First-principles data

SevenNet-l3i5 (machine-learned potential) run on Ba2CrO4 (I4/mmm, tetragonal) finished: mean atomic volume = 16 Å³/atom [experiment: Ba2CrO4 (Pna21): volume = 16.76 Å³/atom (diffraction)]
DFT (r2SCAN) run on Ta2NbRuN4 (Pmm2, orthorhombic) finished: mean atomic volume = 11 Å³/atom
DFT (r2SCAN) run on La6Al2O (Fm-3m, cubic) finished: mean atomic volume = 29 Å³/atom
DFT-PBEsol run on LuNbO4 (Cmc21, orthorhombic) finished: mean atomic volume = 13 Å³/atom
DFT (r2SCAN) run on Cs2NaFeCl6 double perovskite (Fm-3m, cubic) finished: mean atomic volume = 28 Å³/atom [experiment: volume = 27.64 Å³/atom (300 K, diffraction)]
hybrid DFT (HSE06) run on V3Mn (P4/mmm, tetragonal) finished: mean atomic volume = 12 Å³/atom
PET-MAD-S 1.6 (machine-learned potential) run on Al5AsSb4 (R3m, rhombohedral), -1.6% biaxial strain in the (0001) plane finished: mean atomic volume = 28 Å³/atom
DFT (r2SCAN) run on HfZrB4 (Pmmm), 1 + 1 superlattice finished: mean atomic volume = 10 Å³/atom
PET-OMat-S (machine-learned potential) run on Ca2PdIn (P4/mmm) (remark: doubtful: it relaxed to a cell whose proportions differ from the given one's by over 8%) finished: mean atomic volume = 25 Å³/atom
DFT (r2SCAN) run on Ba2CaZn3O3S3 (R3, rhombohedral), -4.5% biaxial strain in the (0001) plane finished: mean atomic volume = 19 Å³/atom
SCAN+rVV10 run on HfAuZn2 (Fm-3m, cubic) finished: mean atomic volume = 16 Å³/atom
PET-MAD-S 1.6 (machine-learned potential) run on CaNbP (P4/nmm, tetragonal) finished: mean atomic volume = 20 Å³/atom
DFT (r2SCAN) run on Cd5STe4 (I-4) finished: mean atomic volume = 33 Å³/atom
hybrid DFT (HSE06) run on RhAg4 (I4/m), -1.2% uniaxial strain along [001] finished: mean atomic volume = 17 Å³/atom
DFT-PBEsol run on NbSiBi (P4/nmm, tetragonal) finished: mean atomic volume = 19 Å³/atom
DFT (r2SCAN) run on Rb2SF4Cl2 (I4/m, tetragonal) finished: mean atomic volume = 24 Å³/atom